Computed values

- cubic BaTiO₃ in Pm-3m, cubic, (001) in-plane biaxial strain of +1.6%: DFT (PBE) calculated VBM–CBM gap 1.65 eV [expt.: unstrained BaTiO3 (Pm-3m): band gap = 3.41 eV (thermal gap from high-temperature equilibrium conductivity (above 600 C), conductivity minimum vs PO2)]
- YScInN₃ in P3m1, trigonal, (10-10) in-plane biaxial strain of -1.6%: PBE0 calculated VBM–CBM gap 2.92 eV
- PbNb₂O₆ in R3, rhombohedral, (0001) biaxial strain, ε_∥ = +1.5%, ε_⊥ = 0: GLLB-SC calculated VBM–CBM gap 4.74 eV
- MgZn₃O₄ in Pm, monoclinic: DFT (PBE) calculated VBM–CBM gap 1.29 eV [expt.: Mg0.25Zn0.75O (alloy, wurtzite, P63mc): band gap = 3.8 eV (film, 300 K, optical absorption)]
- MgZnO₂ in P3m1, trigonal, +3% [0001] uniaxial strain, lateral dimensions fixed: TPSS calculated VBM–CBM gap 1.83 eV [expt.: Mg0.5Zn0.5O (alloy): band gap = 4.5 eV (film, metastable solid solution)]
- Y4AgHg2Cd in R-3m: r²SCAN+SOC calculated VBM–CBM gap 0.00 eV
- w-BN in P6₃mc, hexagonal, at a pressure of 8 GPa: GFN1-xTB (tight binding) calculated VBM–CBM gap 9.82 eV [expt.: BN (phase not stated) at ambient pressure: band gap = 6.4 eV (300 K, indirect)]
- Zr₂GeSiO₈ in I-4, tetragonal, (001) in-plane biaxial strain of -3%: HSE06@PBE calculated VBM–CBM gap 6.48 eV
- chalcopyrite CuGaTe₂ in I-42d, tetragonal: HSEsol calculated VBM–CBM gap 1.29 eV [expt.: band gap = 1.23 eV (chalcopyrite)]
- WMoTe4 in P-6m2: GW (G0W0@PBEsol) calculated VBM–CBM gap 0.88 eV
- ZnSiN2 in R3m, -2.4% biaxial strain in the (0001) plane: DFT (PBE) calculated VBM–CBM gap 0.90 eV
- zinc-blende GaP in F-43m: GW (G0W0@PBE) calculated VBM–CBM gap 2.08 eV [expt.: band gap = 2.26 eV (cubic, 300 K)]
- W₃MoS₄Te₄ in Pm, monoclinic: DFT (PBEsol) calculated VBM–CBM gap 0.00 eV
- Ga₂B₃N₄As in Imm2, orthorhombic: r2SCAN meta-GGA calculated VBM–CBM gap 0.74 eV
- Cu₆Ir₃Pt in P-6m2, hexagonal, (0001) in-plane biaxial strain of -2.4%: PW91 calculated VBM–CBM gap 0.00 eV
- 4H-Ag in P63/mmc, +3% shear strain between [0001] and [11-20]: PBE+D3(BJ) calculated VBM–CBM gap 0.00 eV [expt.: unstrained Ag (Fm-3m): band gap = 0 eV (a metal, no gap)]
- BiSbSe₃, nanosheet, ε_xx = +2%, other strain components zero, x ∥ shortest lattice vector: DFT-LDA calculated VBM–CBM gap 0.56 eV
- portlandite (CaH₂O₂), (0001) in-plane biaxial strain of -1.5%: PBE0 calculated VBM–CBM gap 6.89 eV
- Sn₃Ge₃N₈ in P-6, hexagonal, (0001) in-plane biaxial strain of -3%: DFT (PBEsol) calculated VBM–CBM gap 0.92 eV
- KTaO2S in P4/mmm, at 5 GPa: GW (G0W0@PBE) calculated VBM–CBM gap 1.56 eV
- AlNbO₄ in P-4m2, tetragonal: GW (G0W0@PBE) calculated VBM–CBM gap 3.47 eV
- Sb2Te3 in R-3m, at 1.5 GPa: PBEsol+D3 calculated VBM–CBM gap 0.00 eV [expt.: Sb2Te3 (tetradymite, R-3m) at ambient pressure: band gap = 0.3 eV (298 K)]
- In₃BAs₄ in Pm, monoclinic, ε_[010] = +3%, uniaxial: DFT-LDA calculated VBM–CBM gap 0.00 eV
- cubic CdTe in F-43m, cubic, +3.6% [001] uniaxial strain, lateral dimensions fixed: DFT (PBEsol) calculated VBM–CBM gap 0.53 eV [expt.: unstrained CdTe (F-43m): band gap = 1.56 eV (bulk)]